HISS+SOC run on monoclinic C₃HfNV₂Zr (P2/m) finished: calculated band gap = 0.00 eV
DFT-HSE06 run on (001)-oriented tetragonal As₂Ni₄Y surface (P4₂/mnm), 7.5 Å film finished: calculated band gap = 0.00 eV
HSE12s run on TiTaW (P3m1) finished: calculated band gap = 0.00 eV
DFT-HSE06 run on Cu2CdSnSe2Te2 (Fmm2) (remark: doubtful) finished: calculated band gap = 0.49 eV
HISS run on (112̄0)-oriented rhombohedral CGe₅Si₄ surface (R3m), 5.7 Å film finished: calculated band gap = 0.00 eV
PBEsol+DMFT run on MnSnSe4 (P2/m), sheet, 1 layer finished: calculated band gap = 0.00 eV
DFT-HSE06 run on (112̄0)-oriented rhombohedral Ga₄PdRh₂Y surface (R3̄m), 6.3 Å film finished: calculated band gap = 0.00 eV
r²SCAN+D3(BJ)-ATM run on monoclinic Mo₂S₆Ta (Cm), ultrathin sheet, 1 layer finished: calculated band gap = 0.00 eV
PBEsol+DMFT run on monoclinic CoIS (C2/m), ultrathin sheet, 1 layer finished: calculated band gap = 0.39 eV
HISS run on PbTe, (112̄0)-oriented film, about 11 Å thick finished: calculated band gap = 0.23 eV
DFT-PBEsol run on Ta5Cr (Cmmm), (100) surface, 9.2 Å film finished: calculated band gap = 0.00 eV
DFT-HSE06 run on (001)-oriented monoclinic ordered Ga₀.₅Al₀.₅Cl₂ surface (P2₁/c), 4.7 Å film finished: calculated band gap = 5.40 eV
DFT-HSE06 run on (100)-oriented monoclinic Br₅Na₃Tl₂ surface (C2/m), 6.3 Å film finished: calculated band gap = 4.27 eV
HSEsol run on Hf3Ru2Ir (P4/mmm), (110) surface, 9.2 Å film finished: calculated band gap = 0.00 eV
DFT-HSE06 run on (112̄0)-oriented trigonal CuIr₄RuW₂ surface (P3m1), 5.5 Å film finished: calculated band gap = 0.00 eV
r²SCAN+D3(BJ) run on monoclinic ordered In₀.₅Al₀.₂₅Ga₀.₂₅Se₀.₇₅Te₀.₂₅ (Pm) finished: calculated band gap = 1.12 eV
HISS run on monoclinic O₄ScY (Cm) finished: calculated band gap = 6.29 eV
DFT-HSE06 run on Ti2Mo (I4/mmm), (001) surface, 9.4 Å film finished: calculated band gap = 0.00 eV
HSE03 run on (001)-oriented tetragonal HfSnZr surface (P4/nmm), 7.9 Å film finished: calculated band gap = 0.00 eV
DFT-HSE06 run on (001)-oriented monoclinic O₄RhTa surface (P2/c), 7.7 Å film finished: calculated band gap = 1.73 eV
DFT-HSE06 run on Ag2GaAl6 (C2/m), (100) surface, 4.2 Å film finished: calculated band gap = 0.00 eV
HISS run on (100)-oriented monoclinic AgCaS₃Y surface (P2₁/m), 14.6 Å film finished: calculated band gap = 2.20 eV
HSEsol+SOC run on Ag₅InSr, (100)-oriented film, about 7 Å thick, with Au for the outermost Ag finished: calculated band gap = 0.00 eV
DFT-r2SCAN run on monoclinic AgS₂SbSe (Cm) finished: calculated band gap = 0.00 eV
DFT-HSE06 run on Sc4GeBiTe2 (P2/m) finished: calculated band gap = 0.00 eV
DFT-HSE06 run on (110)-oriented tetragonal Al₅Ti₄ surface (I4/mmm), 18.3 Å film finished: calculated band gap = 0.00 eV
DFT-r2SCAN run on (010)-oriented monoclinic Co₂Ge₄Hf₃ surface (C2/m), 4.0 Å film finished: calculated band gap = 0.00 eV
DFT-PBEsol run on RhCo2Ni (P3m1), (11-20) surface, 6.4 Å film finished: calculated band gap = 0.00 eV
DFT-PBEsol run on Ti3Ga (Pm-3m), (111) surface, 6.9 Å film finished: calculated band gap = 0.00 eV
HSE03 run on Zr2Nb2Fe4AsP3 (Pm) finished: calculated band gap = 0.00 eV
DFT-PBEsol run on (110)-oriented tetragonal AgAl₃Co₂ surface (P4/mmm), 10.0 Å film finished: calculated band gap = 0.00 eV
DFT-HSE06 run on (100)-oriented monoclinic ordered InP₀.₄As₀.₆ surface (C2), 19.0 Å film finished: calculated band gap = 1.30 eV; vs expt.: InP0.4As0.6 (alloy, F-43m): band gap = 0.79 eV (film, 77 K, photoluminescence)